Computed values

Compound	Space group	System	Theory	Remark	Result	observed
cubic lutetium fluoride (LuF$_{3}$)	Pm$\bar{3}$m, no. 221	optimized from Pm-3m input geometry	r2SCAN+D3(BJ)-ATM	-	static dielectric constant 6.1	LuF3 (Pnma): static permittivity = 9.093 (along a, 295 K, polarized infrared reflectance)
rhombohedral CaNiSi$_{2}$	R$\bar{3}$m, no. 166	-	MACE-MPA-0 (machine-learned potential)	-	volume per atom 17.3 Å³ per atom	-
tetragonal ordered MgGe$_{0.5}$Sn$_{0.5}$	I4/mmm, no. 139	-	HSE06	-	volume per atom 21.2 Å³ per atom	-
tetragonal AgGaGeSe$_{4}$	I$\bar{4}$, no. 82	+2.4% [100] uniaxial strain, lateral dimensions fixed	PBEsol	-	strain energy 2.158 meV per atom; σ$_{uniaxial}$ (tensile > 0) 1.159 GPa	-
rhombohedral Al$_{4}$BAs$_{5}$	R3m, no. 160	-	PET-OMAD-S (machine-learned potential)	without LO-TO splitting	highest optical phonon frequency at Γ 617 cm^-1	-
trigonal HfNb$_{3}$C$_{2}$N$_{2}$	P3m1, no. 156	-	HSE06	-	computed electronic band gap 0.00 eV	-
trigonal BaIrSiO$_{6}$	P312, no. 149	-	HSE06	-	lowest Γ-point phonon frequency excluding acoustic modes (imaginary reported as negative) 87.73 cm^-1	-
monoclinic TlIn$_{3}$P$_{2}$Bi$_{2}$	C2, no. 5	-	HSE06	-	mixing enthalpy with respect to I$\bar{4}$2d In$_{2}$PBi and I$\bar{4}$2d Tl$_{2}$PBi 2.287 meV per atom	-
tetragonal Y$_{4}$CuZn	P4/mmm, no. 123	-	r2SCAN	-	lowest Γ-point phonon frequency excluding acoustic modes (imaginary reported as negative) 55.26 cm^-1	-
RuS2	P42/mnm	-	LDA	-	mean density of states in a window of roughly ±0.2 eV centred on E$_{F}$ 0.369 states/eV per atom	-
cubic Rb$_{2}$SiH$_{6}$	Fm$\bar{3}$m, no. 225	-	PBEsol	-	lowest Γ-point phonon frequency excluding acoustic modes (imaginary reported as negative) 87.59 cm^-1; relative permittivity ε$_{r}$ (electronic contribution, averaged over directions) 3.111; direction-averaged n(0) 1.764; extraordinary minus ordinary refractive index 0.000	-
monoclinic ordered CdBr$_{0.25}$Cl$_{1.75}$	Pm, no. 6	-	r2SCAN+D3(BJ)	-	ρ 4.238 g/cc; mean NN distance 2.651 Å; lattice constant a 6.677 Å; b 3.859 Å; cell length c 12.03 Å; lattice parameter β (conventional cell) 100.6 °	-
rhombohedral SrPd$_{2}$In	R$\bar{3}$m, no. 166	-	MACE-MPA-0 (machine-learned potential)	-	bulk modulus B$_{0}$ 45 GPa	-
Nb2TaIr	P42/mmc	-	vdW-DF-cx	-	mean density of states in a window of roughly ±0.2 eV centred on E$_{F}$ 0.624 states/eV per atom	-
trigonal ordered Hg$_{0.25}$Zn$_{0.75}$S$_{0.5}$Se$_{0.5}$	P3m1, no. 156	-	PBEsol	-	volume per atom 22.2 Å³ per atom	-
rhombohedral CsKS	R$\bar{3}$m, no. 166	-	HSE06	-	volume per atom 39.9 Å³ per atom	-
Be2Cd2SeTe3	Fmm2	-	PET-OMAD-S (machine-learned potential)	-	formation energy per atom -0.38 eV/atom	-
RbK2P	Fm-3m	-	r2SCAN	-	computed electronic band gap 1.51 eV	-
tetragonal ZnHfN$_{2}$	I$\bar{4}$2d, no. 122	-	PBEsol	-	CBM effective mass 0.60 mₑ	-
hexagonal nickel monosilicide (NiSi)	P6$_{3}$/mmc, no. 194	-	PBEsol	-	mean density of states in a window of roughly ±0.2 eV centred on E$_{F}$ 0.420 states/eV per atom; average Fermi velocity 7.366 10⁵ m/s	-
orthorhombic zirconium digermanide (ZrGe$_{2}$)	Fddd, no. 70	-	r2SCAN	-	computed electronic band gap 0.00 eV	ZrGe2 (oC12 (ZrSi2), Cmcm): band gap = 0 eV (a metal, no gap)
monoclinic bismuth sulfobromide (BiSBr)	P2$_{1}$/m, no. 11	biaxially strained by -0.8% in the (100) plane	HSE06+D3	-	computed smallest direct gap 2.646 eV; strain energy 0.493 meV per atom; mean biaxial stress (tension positive) -0.301 GPa	BiSBr (Pnma): smallest direct gap = 2.03 eV (film, photothermal deflection spectroscopy)
tetragonal SrGaAlS$_{4}$	P4/nbm, no. 125	in the BaGaAlS$_{4}$ lattice	r2SCAN	-	computed smallest direct gap 3.437 eV	-
MoPt2-type WPt$_{2}$	-	[100] axis strained uniaxially by -0.75%	r2SCAN	-	lowest Γ-point phonon frequency excluding acoustic modes (imaginary reported as negative) 109.6 cm^-1	-
monoclinic carbon diselenide (CSe$_{2}$)	C2/c, no. 15	-	LDA	-	computed smallest direct gap 1.617 eV	-
Ti3Si	Pm-3m	-	LDA	-	volume per atom 14.7 Å³ per atom	-
monoclinic SnPb$_{3}$Cl$_{8}$	Cm, no. 8	-	mBJ	-	CBM effective mass 0.77 mₑ	-
orthorhombic ordered Sc$_{0.75}$In$_{0.25}$N	Pmmm, no. 47	biaxially strained by -2.4% in the (010) plane	r2SCAN	-	lattice constant a 3.147 Å; b 4.638 Å; cell length c 6.263 Å; ρ 5.554 g/cc; mean NN distance 2.209 Å; shortest Sc–neighbor distance in the first coordination shell 2.180 Å	-
rhombohedral VFeO$_{3}$	R3c, no. 161	-	HSE06	-	volume per atom 10.2 Å³ per atom	-
cubic LaAlF$_{6}$	Fm$\bar{3}$m, no. 225	-	evGW@r2SCAN	-	computed electronic band gap 12.27 eV	-
hexagonal HfTaCSb	P6$_{3}$mc, no. 186	in the HfZrCSb lattice	BEEF-vdW	-	computed electronic band gap 0.00 eV	-
orthorhombic yttrium scandate (YScO$_{3}$)	Imma, no. 74	-	PBEsol	-	volume per atom 12.3 Å³ per atom	-